DFT results

When Ca3AsP (P21/c) is calculated with HSE06 hybrid DFT, the theoretical band gap E_g is 1.47 eV.
When Hf3GeO8 (I-42m) is calculated with derived from a search for surface states (r2SCAN), the surface-to-bulk band gap ratio (semilocal DFT) is 85 %.
We ran r2SCAN meta-GGA on NaCaRuGe2 (C2/m) and found that its net spin moment is 0.00 Bohr magnetons per atom.
When ZrGeTe3 (R-3) is calculated with HSE06 hybrid DFT, the theoretical band gap E_g is 0.32 eV.
When a (30-31) slab of Hf3Cu4Si2 (P-62m) is calculated with r2SCAN meta-GGA, the surface formation energy is 2.25 J m⁻².
We ran r2SCAN meta-GGA on ZrFe6Al6 (Immm) and found that its net spin moment is 0.92 Bohr magnetons per atom.
We ran the study of adsorption in BEEF-vdW (on RPBE's structures) on the (10-1) surface of Ti7Sn4 (Pm) (slab: large) and found that its Bayesian error estimate σ for the adsorption energy of chlorine (BEEF-vdW) is 0.22 eV, its σ(E_ads) of OH from the BEEF-vdW ensemble is 0.30 eV and its BEEF-vdW ensemble spread of the difference between the Cl* and OH* binding energies is 0.13 eV.
When Rb2BaCl6 (P-1) is calculated with r2SCAN+rVV10, the self-trapped hole level depth is 2.16 eV, the self-trapping energy for holes is 0.85 eV and the hole polaron migration barrier is 0.31 eV.
We ran G0W0 with spin-orbit coupling on Ga4AlSb5 (R3m) and found that its theoretical band gap E_g is 0.70 eV. As measured, Al0.2Ga0.8Sb (alloy, F-43m) has a band gap of 0.94 eV (300 K, cast ingot, p-type 8.6e17 to 2.8e18 cm-3, optical).
We ran r2SCAN meta-GGA on a (10-1) slab of Fe3Al8 (C2/c) and found that its E_ads(H) from r2SCAN is -0.42 eV, its r²SCAN adsorption energy of CH3 is -0.08 eV and its difference in adsorption energy (H minus CH3) at the r2SCAN level is -0.34 eV.
When Ni3Sn-type La3Al (P63/mmc) is calculated with r2SCAN meta-GGA (remark: metallic, and in good metals electrons carry most of the heat), the Debye sound velocity is 2.05 km/s, the highest acoustic velocity v_max over all propagation directions is 3.52 km/s, the slowest speed of sound in any crystal direction is 1.65 km/s, the polycrystalline specific acoustic impedance ρv_L is 19.8 MRayl and the minimum lattice thermal conductivity at 300 K (Cahill model) is 0.38 W m⁻¹ K⁻¹.
When C15 GdNi2 is calculated with r2SCAN meta-GGA, the net spin moment is 2.35 Bohr magnetons per atom. Experiment gives it a saturation moment per atom of 2.307 μB (magnetization).
We ran RPBE on a (111) slab of L12 Ni3Ga and found that its O adsorption energy (RPBE) is 0.368 eV.
When NdAsTe (Pnma) is calculated with HSE06 hybrid DFT (remark: 4f levels left out), the theoretical E_g (direct) is 0.50 eV and the theoretical E_g^SOC is 0.41 eV.
We ran r2SCAN meta-GGA on a (0001) slab of SrBi2O6 (P-31m) and found that its adsorption energy for H2O bound to a cationic metal or metalloid centre is -1.07 eV, its adsorption energy for CO bound to a cationic metal or metalloid centre is -0.35 eV and its E_ads(CO) − E_ads(H2O) on a metal or metalloid ion is 0.73 eV.
When a (013) slab of NdFeRu (Imma) is calculated with r2SCAN+rVV10, the work function φ is 3.35 eV.